Computed values

TASK run on Ba3SiO5 (space group P-43m) finished: optical absorption threshold at 10 per micron = 6.880 eV, optical reflectance for 589 nm light = 7.016 %, index of refraction n for 589 nm light = 1.721, optical constant k at λ = 589 nm = 0.000, index of refraction n for 193 nm light = 2.036, optical constant k at λ = 193 nm = 0.074
LDA run on WO3 (space group Pbcn), Ru substituting for W, 1 in 8 (remark: doubtful: the moment doesn't fit the electron count, so bands are partly filled on this k-mesh) finished: total spin magnetic moment of the cell = 1.557 μB, largest atomic spin magnetic moment = 0.747 μB
r2SCAN+SOC run on PtBi2Se (space group R-3m, no. 166), (11-20) surface, 4.0 Å thin film (remark: doubtful: it includes the strain energy of another functional's geometry) finished: surface energy γ = 0.30 J m⁻²
r2SCAN run on Mg2ScSbO6 (space group R3, no. 146) finished: lattice parameter a = 5.204 angstrom, unit cell dimension c = 14.04 angstrom
r2SCAN run on NbMoN2 (space group P-6m2, no. 187) finished: DOS near EF (about ±0.4 eV) = 0.432 states/eV per atom
MACE-MPA-0 (machine-learned potential) run on MgLa14Bi (space group P4/mmm, no. 123), neutral La vacancy (VLa) (site 5 of 5), 32-atom simulation cell, with respect to the elemental phases finished: defect formation energy = 1.23 eV
SevenNet-0 (machine-learned potential) run on NbCoAs (space group Pnma, no. 62), neutral Co vacancy (VCo), 24-atom simulation cell, with respect to the elemental phases finished: defect formation energy = 0.26 eV
PBEsol run on Sc4SiSe3 (space group I4/mmm, no. 139), (100) surface, 5.4 Å thin film finished: surface energy γ = 0.66 J m⁻²
optB88-vdW run on Mg5In4Al (space group P4/mmm), (101) surface, 9.4 Å film (remark: doubtful: it includes the strain energy of another functional's geometry) finished: surface energy γ = 0.66 J m⁻²
r2SCAN run on SnSe2 (space group R-3m, no. 166), isolated sheet, layer count 1 finished: valence band maximum below the vacuum level = 6.34 eV
MACE-MPA-0 (machine-learned potential) run on TiNi3Zn2 (space group P-3m1, no. 164) finished: formation energy = -0.34 eV/atom
HSE06 run on NiCu4Al2 (space group Cm, no. 8), (010) surface, 3.6 Å thin film finished: theoretical Eg = 0.00 eV
DD-RSH-CAM run on NaNbS6 (space group Cc, no. 9), neutral Na vacancy (VNa), supercell size: 32 atoms finished: theoretical largest Eg near the Fermi energy = 1.544 eV, theoretical highest occupied to lowest unoccupied eigenvalue gap = 1.471 eV, total spin magnetic moment of the cell = 1 μB, largest atomic spin magnetic moment = 0.203 μB
PBEsol run on L21 NbCo2Al, (110) surface, 6.3 Å thin film finished: DOS near EF (about ±0.2 eV) = 0.843 states/eV per atom, spin polarization P close to the Fermi level = -2.94 %
PBEsol run on GdP, slab cut parallel to the (001) plane, film thickness ~8 Å finished: magnetization M = 3.50 μB per atom
PBEsol+DMFT run on YMn2GeSi (space group I4mm, no. 107) finished: highest long-lived on-site d-electron moment in the paramagnetic (PM) phase = 1.986 μB, max. instantaneous d moment = 2.641 μB
r2SCAN+rVV10 run on K2LiSb (space group Cmcm, no. 63), neutral K vacancy (VK), supercell size: 32 atoms (remark: doubtful: the moment doesn't fit the electron count, so bands are partly filled on this k-mesh) finished: total spin magnetic moment of the cell = 0.755 μB, largest atomic spin magnetic moment = 0.143 μB
HISS run on RhSn4 (space group I4_1/acd, no. 142), (001) surface, 5.8 Å thin film finished: theoretical Eg = 0.00 eV
r2SCAN run on Ga2AlP3 (space group I-4m2, no. 119) finished: average high-frequency dielectric constant = 8.662, orientationally averaged refractive index in the long-wavelength limit = 2.943
rVV10 run on TaNbMo2S8 (space group Pmm2, no. 25), neutral Ta on the Mo site (TaMo) (site 2 of 2), 24-atom simulation cell, with respect to the elemental phases finished: defect formation energy = -0.67 eV
PBEsol run on Mg2SeTe (space group P4/mmm, no. 123), Sb on the Se site (SbSe), 6.25% Sb substitution finished: total spin magnetic moment of the cell = 1 μB, largest atomic spin magnetic moment = 0.203 μB
MACE-MPA-0 (machine-learned potential) run on FePt8 (space group I4/mmm, no. 139) finished: cell volume per atom = 15.3 Å3/atom
r2SCAN run on W5Ir4Ni (space group P4/mmm, no. 123), (110) surface, 5.8 Å thin film finished: surface energy γ = 3.60 J m⁻²
HSE06 run on Ga2AlN3 (space group P-4m2, no. 115), neutral Ga vacancy (VGa) (site 1 of 3), supercell size: 48 atoms (remark: doubtful: the cell, or its vacuum, may be too small for this result) finished: theoretical largest Eg near the Fermi energy = 1.190 eV, theoretical highest occupied to lowest unoccupied eigenvalue gap = 1.190 eV, total spin magnetic moment of the cell = 1 μB, largest atomic spin magnetic moment = 0.400 μB [measured: Ga2AlN3 (alloy, P63mc): band gap 4.09 eV (film, photoluminescence peak)]